| formula | space group | case | theory | remark | result | observed |
|---|---|---|---|---|---|---|
| ScInN2 | P-4m2 | C substituting for N, 1 in 16 | HSE06 hybrid DFT | - | theoretical largest energy gap near the Fermi level 1.597 eV; theoretical energy gap between occupied and unoccupied states 1.597 eV; net spin magnetisation per cell 1 μ_B; maximum local spin moment 0.601 μ_B | - |
| MgSe (magnesium selenide) | Pmmn | sulfur replacing selenium (site 2 of 2), 8.33% S-doped | r2SCAN0 | - | theoretical largest energy gap near the Fermi level 4.580 eV; theoretical energy gap between occupied and unoccupied states 4.580 eV | undoped MgSe (zincblende, F-43m): band gap 4.0 eV |
| La2Sn2O7 (lanthanum stannate) | Fd-3m | calcium replacing lanthanum, 1 of 8 replaced | HISS | - | theoretical largest energy gap near the Fermi level 5.103 eV; theoretical energy gap between occupied and unoccupied states 0.000 eV; maximum local spin moment 0.126 μ_B | undoped La2Sn2O7 (pyrochlore, Fd-3m): band gap 4.5 eV |
| GaS2 | P-1 | - | r2SCAN+D3(BJ) | - | theoretical largest energy gap near the Fermi level 1.413 eV; theoretical energy gap between occupied and unoccupied states 1.413 eV | - |
| C-type lutetium pyrosilicate | - | cadmium replacing lutetium, 1 of 6 replaced | r2SCAN+D3(BJ) | - | theoretical largest energy gap near the Fermi level 4.860 eV; theoretical energy gap between occupied and unoccupied states 0.000 eV | undoped Lu2Si2O7 (C2/m): optical gap 7.15 eV (10 K, exciton peak in synchrotron VUV luminescence excitation) |
| Ga2GeO5 | Pnnm | beryllium replacing germanium, 1 of 4 replaced | DD-PBE0 | - | theoretical largest energy gap near the Fermi level 2.072 eV; theoretical energy gap between occupied and unoccupied states 2.008 eV; net spin magnetisation per cell 2 μ_B; maximum local spin moment 0.805 μ_B | - |
| NiCdF6 | R-3 | neutral nickel vacancy defect, 32-atom host supercell | DD-r2SCANH | - | theoretical largest energy gap near the Fermi level 4.119 eV; theoretical energy gap between occupied and unoccupied states 4.119 eV; net spin magnetisation per cell 4 μ_B; maximum local spin moment 0.713 μ_B | - |
| Cd7HgSe7Te | Cm | neutral selenium vacancy defect (site 7 of 7), 32-atom host supercell | ωB97X | - | theoretical largest energy gap near the Fermi level 5.364 eV; theoretical energy gap between occupied and unoccupied states 5.364 eV | - |
| palmierite-type Ba3Nb2O8 | - | - | vdW-DF-cx | - | theoretical largest energy gap near the Fermi level 4.692 eV; theoretical energy gap between occupied and unoccupied states 4.692 eV | - |
| KLi2As | Pmmn | - | HSE06 hybrid DFT | - | theoretical largest energy gap near the Fermi level 1.419 eV; theoretical energy gap between occupied and unoccupied states 1.419 eV | - |
| La2OS2 | Ibam | neutral sulfur vacancy defect, 30-atom host supercell | DFT (PBEsol) | doubtful: the moment doesn't fit the electron count, so bands are partly filled on this k-mesh | theoretical largest energy gap near the Fermi level 1.083 eV; theoretical energy gap between occupied and unoccupied states 0.000 eV | - |
| Y4Zr3O12 | P-1 | - | HSE06 hybrid DFT | - | theoretical largest energy gap near the Fermi level 5.868 eV; theoretical energy gap between occupied and unoccupied states 5.868 eV | - |
| Cd5ZnS2Se4 | P31m | neutral selenium vacancy defect (site 1 of 2), 36-atom host supercell | B3PW91 | - | theoretical largest energy gap near the Fermi level 2.754 eV; theoretical energy gap between occupied and unoccupied states 2.754 eV | - |
| Ba3In2O4S2 | I4/mmm | - | HSE06 hybrid DFT | - | theoretical largest energy gap near the Fermi level 1.315 eV; theoretical energy gap between occupied and unoccupied states 1.315 eV | - |
| RbNaZnS2 | C2/c | neutral sulfur vacancy defect, 30-atom host supercell | DD-RSH-CAM | - | theoretical largest energy gap near the Fermi level 3.184 eV; theoretical energy gap between occupied and unoccupied states 3.184 eV | - |
| CuPtF6 | P-1 | - | SOGGA11-X | doubtful | theoretical largest energy gap near the Fermi level 6.766 eV | - |
| hexagonal barium titanate | - | arsenic replacing oxygen (site 1 of 2), 1 of 18 replaced | HSE06 hybrid DFT | doubtful | theoretical largest energy gap near the Fermi level 0.979 eV; net spin magnetisation per cell 0.000 μ_B; maximum local spin moment 0.000 μ_B | BaTiO3 (P4mm): band gap 3.2 eV (undoped) |
| BaSr2CaTe4 | P2/m | - | HSE06 hybrid DFT | - | theoretical largest energy gap near the Fermi level 2.360 eV; theoretical energy gap between occupied and unoccupied states 2.360 eV | - |
| GeSi3 | P31m | neutral lithium at an interstitial site, 72-atom host supercell | HSE06 hybrid DFT | - | theoretical largest energy gap near the Fermi level 1.008 eV; theoretical energy gap between occupied and unoccupied states 0.000 eV | - |
| Al2CS | P-4m2 | germanium replacing carbon, 1 of 8 replaced | r2SCAN meta-GGA | - | theoretical largest energy gap near the Fermi level 0.265 eV; theoretical energy gap between occupied and unoccupied states 0.175 eV | - |
| AuAsO4 | I-4 | - | HSE06 hybrid DFT | - | theoretical largest energy gap near the Fermi level 3.729 eV; theoretical energy gap between occupied and unoccupied states 3.729 eV | - |
| Mg3S2Se | Cc | neutral S vacancy (site 2 of 2), 48-atom cell | r2SCAN+rVV10 | - | theoretical largest energy gap near the Fermi level 2.588 eV; theoretical energy gap between occupied and unoccupied states 2.588 eV | - |
| CaPdO3 | Cmcm | neutral oxygen vacancy defect (4-fold site), 30-atom host supercell | GW (G₀W₀@r2SCAN) | - | theoretical largest energy gap near the Fermi level 0.554 eV; theoretical energy gap between occupied and unoccupied states 0.554 eV | - |
| HfSn3S5Se3 | Pm | neutral antisite selenium on the sulfur sublattice (site 5 of 5), 36-atom host supercell | HSE06+D3(BJ) | - | theoretical largest energy gap near the Fermi level 1.014 eV; theoretical energy gap between occupied and unoccupied states 1.014 eV | - |
| chalcopyrite CuAlSe2 | I-42d | - | GW (G₀W₀@r2SCAN) | - | theoretical largest energy gap near the Fermi level 1.799 eV; theoretical energy gap between occupied and unoccupied states 1.799 eV | band gap 2.61 eV (diffuse reflectance) |
| In7GaTe3Se5 | P3m1 | neutral antisite tellurium on the indium sublattice (site 2 of 7), 48-atom host supercell | HSE06+D3(BJ) | - | theoretical largest energy gap near the Fermi level 0.535 eV; theoretical energy gap between occupied and unoccupied states 0.535 eV; net spin magnetisation per cell 1 μ_B; maximum local spin moment 0.424 μ_B | - |
| InGa6As7 | I-4m2 | - | HSE06 hybrid DFT | - | theoretical largest energy gap near the Fermi level 1.113 eV; theoretical energy gap between occupied and unoccupied states 1.113 eV | - |
| Cd4Zn2Se5Te | Cm | neutral zinc vacancy defect (next to 3 Se and 1 Te), 36-atom host supercell | DFT (PBEsol) | doubtful: the moment doesn't fit the electron count, so bands are partly filled on this k-mesh | theoretical largest energy gap near the Fermi level 0.718 eV; theoretical energy gap between occupied and unoccupied states 0.000 eV | - |
| In2Ga4P5Sb | Cm | - | optPBE-vdW | - | theoretical largest energy gap near the Fermi level 0.461 eV; theoretical energy gap between occupied and unoccupied states 0.461 eV | - |
| chalcopyrite cadmium germanium arsenide | - | molybdenum replacing cadmium, 1 of 8 replaced | PBE0 | - | theoretical largest energy gap near the Fermi level 0.937 eV; theoretical energy gap between occupied and unoccupied states 0.937 eV | undoped CdGeAs2 (I-42d): band gap 0.57 eV |
| InSn2Br5 | Fmmm | lead replacing indium, 1 of 4 replaced | DFT (PBEsol) | doubtful: the moment doesn't fit the electron count, so bands are partly filled on this k-mesh | theoretical largest energy gap near the Fermi level 1.981 eV; theoretical energy gap between occupied and unoccupied states 0.000 eV | - |
| Ga7N3As4 | R3 | - | HSE06 hybrid DFT | - | theoretical largest energy gap near the Fermi level 1.267 eV; theoretical energy gap between occupied and unoccupied states 1.267 eV | - |